orthorhombic TiSi2(100) (Fddd, orthorhombic), axes: 4.8 × 8.3 × 8.5 Å by r2SCAN+rVV10//rev-vdW-DF2 (remark: not checked against measurements) => work function 4.0 eV; vs expt.: TiSi2 (Fddd): work function 4.1 eV
tetragonal MoSi2(211) (I4/mmm, tetragonal), outer planes as cut: Si/Mo/Si/Si at depths of 0.0/0.5/0.9/1.4 Å, axes: 3.2 × 3.2 × 7.9 Å by RPBE//rev-vdW-DF2 (remark: not checked against measurements) => work function 4.4 eV; vs expt.: MoSi2 (I4/mmm): work function 4.73 eV
tetragonal Al3Nb(101) (I4/mmm, tetragonal), outer planes as cut: Al/Al/Al/Nb at depths of 0.0/0.9/1.8/2.6 Å, axes: 3.8 × 3.8 × 8.6 Å by optB88-vdW//rev-vdW-DF2 (remark: not checked against measurements) => work function 4.8 eV
(110) surface of iron by RPBE => work function 4.6 eV
Ag-doped W(110) with 0.25 ML Ag substituted in the surface layer by PBEsol (remark: the added element's arrangement is assumed) => work function 4.9 eV
cubic Mo (Im-3m, cubic), (12 5 5)-oriented surface, non-reconstructed, misoriented from the (211) plane by LDA on rescaled PBEsol geometries (remark: not checked against measurements) => work function 4.3 eV
orthorhombic ScSi(131) (Cmcm, orthorhombic), outer planes as cut: Si2/Sc/Sc/Si2 at depths of 0.0/0.4/1.7/2.1 Å, axes: 4.0 × 9.9 × 3.7 Å by optB88-vdW//rev-vdW-DF2 (remark: not checked against measurements) => work function 4.6 eV
cubic CoSi2(211) (Fm-3m, cubic) by RPBE//rev-vdW-DF2 (remark: not checked against measurements) => work function 4.7 eV; vs expt.: CoSi2 (Fm-3m): work function 4.77 eV (photoemission in ultrahigh vacuum)
hexagonal Ru(3-1-20) (P6_3/mmc, hexagonal), vicinal, unreconstructed, terrace plane: (10-10), terrace termination: short d_12, edge termination: 2nd lowest PBEsol energy, min. CN: 5 (Ru) by RPBE on rescaled PBEsol geometries (remark: not checked against measurements) => work function 4.1 eV; vs expt.: Ru (hcp, P63/mmc): work function 4.52 eV (photoelectric)
orthorhombic RhSi(201) (Pnma, orthorhombic), outer planes as cut: Rh/Si/Si/Rh at depths of 0.0/0.3/0.7/1.1 Å, axes: 5.6 × 3.1 × 6.4 Å by r2SCAN+rVV10//rev-vdW-DF2 (remark: not checked against measurements) => work function 4.7 eV
Rh(111) under 1.5% of biaxial compression by r2SCAN+rVV10 (remark: the slab's magnetism may be an artefact) => work function 5.3 eV
cubic AlNi(110) (Pm-3m, cubic) by r2SCAN+rVV10//rev-vdW-DF2 (remark: not checked against measurements) => work function 4.9 eV; vs expt.: work function 4.8 eV (single crystal, (110) face)
tetragonal Al3V(213) (I4/mmm, tetragonal), outer planes as cut: Al/V/Al/Al at depths of 0.0/0.4/0.7/1.1 Å, axes: 3.8 × 3.8 × 8.3 Å by r2SCAN+rVV10//rev-vdW-DF2 (remark: not checked against measurements) => work function 4.4 eV
hexagonal VSi2(10-11) (P6_222, hexagonal), outer planes as cut: Si2/Si/VSi/V at depths of 0.0/0.6/1.1/1.7 Å by r2SCAN+rVV10//rev-vdW-DF2 (remark: not checked against measurements) => work function 5.1 eV; vs expt.: VSi2 (P6222): work function 3.2 eV (298 K)
cubic Ir(553) (Fm-3m, cubic), non-reconstructed, misoriented from the (111) plane by PBEsol (remark: not checked against measurements) => work function 5.4 eV; vs expt.: Ir (fcc, Fm-3m): work function 5.27 eV
PtSi (Pnma), (111) surface, outer planes as cut: Pt/Pt/Si/Pt at depths of 0.0/0.3/1.1/1.4 Å, axes: 5.7 × 3.6 × 6.0 Å by RPBE//rev-vdW-DF2 (remark: not checked against measurements) => work function 4.7 eV; vs expt.: PtSi (Pnma): work function 4.97 eV